Simulation summary

PBE gives Li5Mn7Ge4 in P-43m, no. 215 a theoretical energy band gap of 0.00 eV.
When NiO (Fm-3m) is measured, the volume is 9.11 Å³/atom (diffraction). PBE gives NiO in P42/mmc an atomic volume of 10.0 Å³ per atom.
PBE gives C14 ScMn2 a D_calc of 6.12 g/cm3, an E_compound − E_competing phases of -79 meV atom⁻¹, an E_coh of 4.11 eV atom⁻¹ and a total DOS at the Fermi energy of 0.98 per eV per atom.
r2SCAN predicts that HfMnAs in P4/nmm, no. 129 has a formation enthalpy of -0.73 eV atom⁻¹.
r2SCAN+rVV10 predicts that Rb3U2Cl9 in R-3c, no. 167 has a formation enthalpy of -2.28 eV atom⁻¹.
HSE06 gives ErMoO4 in P4/nmm, no. 129 (remark: 4f levels left out) a theoretical E_g (direct) of 3.06 eV.
r2SCAN predicts that SrCoIO6 in P312, no. 149 has a formation enthalpy of -1.41 eV atom⁻¹.
In experiments on NiI2 (R-3m), the optical gap is 1.25 eV. HSE06 predicts that CdCl2-type NiI2 in R-3m, no. 166 has a theoretical energy band gap of 2.35 eV.
r2SCAN gives Ti2NbPt in Ama2, no. 40 an atomic volume of 16.3 Å³ per atom.
HSEsol gives RbBiHf2O6 in Amm2 a formation enthalpy of -2.77 eV atom⁻¹.
r2SCAN predicts that VCrH3 in Cm, no. 8 has a formation enthalpy of -0.10 eV atom⁻¹.
r2SCAN predicts that Si3As2P in Amm2, no. 38 has an E_compound − E_competing phases of 19 meV atom⁻¹.
r2SCAN predicts that Sr2PbZrO5 in Ima2, no. 46 has an atomic volume of 16.7 Å³ per atom.
r2SCAN gives AcGe in Cmcm, no. 63 (element: F) an avg. E_bind of interstitial F of 5.90 eV atom⁻¹, a volumetric swelling on fluorine uptake of 4.6 %, an incorporated F content x (atoms/f.u.) of 0.5 and a decomposition energy after filling with fluorine (negative if stable) of -3 meV atom⁻¹.
PBE+U gives MnTeO4 in P21/c, no. 14 a magnetic moment of 0.00 Bohr magnetons per atom.
r2SCAN+rVV10 gives Na2ZnAc2S5 in P63mc a D_calc of 4.70 g/cm3 and an E_coh of 4.50 eV atom⁻¹.